{"formula": "MgSnO₃", "sg": "No. 148", "case": "R-3 order with 62% unlike pairs", "xc": "MACE-MPA-0 (machine-learned potential)", "formation energy from the elements [eV atom⁻¹]": -2.13}
{"formula": "Pb3Ge", "sg": "C2/m", "xc": "LDA", "density of states N(E) averaged over approximately EF ± 0.2 eV [states/eV per atom]": 0.517}
{"formula": "LiHg₂", "sg": "No. 191", "xc": "PBEsol", "(ρλ)_c [10⁻¹⁶ Ω m²]": 10.11}
{"formula": "Sc₂In", "sg": "No. 194", "case": "-0.5% biaxial strain in the (11-20) plane", "xc": "PBE", "mean atomic volume [Å3/atom]": 23.1}
{"formula": "alpha-LiGaO₂", "case": "-1% uniaxial strain along [0001]", "xc": "PBEsol", "lattice parameter a [Å]": 2.919, "unit cell dimension c [Å]": 14.29, "density [g/cm3]": 5.134, "avg. NN distance rNN [Å]": 2.034, "shortest Ga–neighbor distance in the first coordination shell [Å]": 2.003, "maximum first-shell bond length around gallium [Å]": 2.003, "observed": "unstrained LiGaO2 (orthorhombic, Pna21): density = 4.17 g/cm³ (single crystal); unstrained LiGaO2 (α, trigonal, R-3m): a = 2.911, c = 14.47 Å"}
{"formula": "BaSrZr2O6", "sg": "P4/mmm", "xc": "GW (G0W0 from PBE)", "calculated electronic band gap [eV]": 4.59}
{"formula": "Ta3Nb3C2P4", "sg": "P-3m1", "xc": "PBEsol", "density [g/cm3]": 9.445, "avg. NN distance rNN [Å]": 2.382, "lattice parameter a [Å]": 3.271, "unit cell dimension c [Å]": 18.39, "average distance from the P site to its 6 nearest neighbors [Å]": 2.550}
{"formula": "Li2TaNbO6", "sg": "C2", "xc": "GW (G0W0 from PBEsol)", "calculated electronic band gap [eV]": 5.63}
{"formula": "FeCo₆", "sg": "No. 166", "xc": "PBEsol", "density of states N(E) averaged over approximately EF ± 0.2 eV [states/eV per atom]": 1.118, "spin polarization near the Fermi level [%]": -60.32, "maximum local spin moment [Bohr magnetons]": 2.253}
{"formula": "RuCoSi₂", "sg": "No. 4", "case": "-3% biaxial strain in the (001) plane", "xc": "r2SCAN", "maximum local spin moment [Bohr magnetons]": 0.929}
{"formula": "Cd4S2SeTe", "sg": "P3m1", "case": "P3m1 order with 40% unlike pairs", "xc": "PBEsol", "mean atomic volume [Å3/atom]": 27.6}
{"formula": "Ti₂NbVO₈", "sg": "No. 35", "case": "+3.6% uniaxial strain along [010]", "xc": "rev-vdW-DF2", "magnetic moment per atom [μB/atom]": 0.17}
{"formula": "rocksalt RbCl", "sg": "No. 225", "xc": "PBEsol", "mean high-frequency relative permittivity": 2.394, "observed": "electronic permittivity = 2.2 (NaCl type, infrared reflectivity oscillator fit)"}
{"formula": "ordered Sn₀.₅Ge₀.₅O₂", "sg": "No. 65", "xc": "r2SCAN", "remark": "without LO-TO splitting", "highest optical phonon frequency at Γ [1/cm]": 808}
{"formula": "ScInAl₂N₄", "sg": "No. 74", "case": "Imma order with 62% unlike pairs", "xc": "rev-vdW-DF2", "remark": "doubtful: it includes the strain energy of another functional's geometry", "formation energy from the elements [eV atom⁻¹]": -1.05}
{"formula": "vacancy-ordered double perovskite Cs2SnCl6", "sg": "Fm-3m", "case": "+2.4% biaxial strain in the (001) plane, other dimensions held", "xc": "r2SCAN", "avg. NN distance rNN [Å]": 2.746, "shortest Cs–neighbor distance in the first coordination shell [Å]": 3.758, "maximum first-shell bond length around cesium [Å]": 3.799}
{"formula": "FeCo3PtNi3", "sg": "Pmm2", "case": "-2.4% uniaxial strain along [010]", "xc": "PBEsol", "lattice parameter a [Å]": 2.555, "lattice parameter b [Å]": 7.893, "unit cell dimension c [Å]": 4.402, "density [g/cm3]": 11.29, "avg. NN distance rNN [Å]": 2.422, "shortest Co–neighbor distance in the first coordination shell [Å]": 2.384}
{"formula": "HfCrNbN₃", "sg": "No. 107", "xc": "LAK", "density of states N(E) averaged over approximately EF ± 0.2 eV [states/eV per atom]": 0.327, "spin polarization near the Fermi level [%]": 0.92, "maximum local spin moment [Bohr magnetons]": 2.971}
{"formula": "wurtzite AlN", "sg": "P63mc", "case": "+1.5% biaxial strain in the (0001) plane", "xc": "PET-MAD-S 1.6 (machine-learned potential)", "mean atomic volume [Å3/atom]": 10.6, "observed": "unstrained AlN (P63mc): volume = 10.43 Å³/atom (diffraction)"}
{"formula": "Pt₂Pd₂GeSi", "sg": "No. 8", "xc": "PBE", "density of states N(E) averaged over approximately EF ± 0.4 eV [states/eV per atom]": 0.322}
{"formula": "In₂Ga₂P₃As", "sg": "No. 160", "case": "+3% uniaxial strain along [0001], other dimensions held", "xc": "r2SCAN", "strain energy per atom [meV/atom]": 9.424, "uniaxial normal stress (compression negative) [GPa]": 4.270}
{"formula": "SrPbHf₂O₆", "sg": "No. 123", "xc": "MACE-MPA-0 (machine-learned potential)", "elastic constant C44 [GPa]": 74.90, "Voigt-Reuss-Hill Poisson ratio ν_VRH": 0.272, "longitudinal acoustic velocity (polycrystalline average) [km s⁻¹]": 5.759, "transverse acoustic velocity vT in polycrystalline form [km s⁻¹]": 3.221, "Debye temperature from elastic constants [K]": 440.1}
{"formula": "Ru₄Cu₃Al₃", "sg": "No. 12", "xc": "LDA", "density of states N(E) averaged over approximately EF ± 0.2 eV [states/eV per atom]": 0.797}
{"formula": "Sn₂NTe", "sg": "No. 25", "xc": "LDA", "density of states N(E) averaged over approximately EF ± 0.2 eV [states/eV per atom]": 0.394}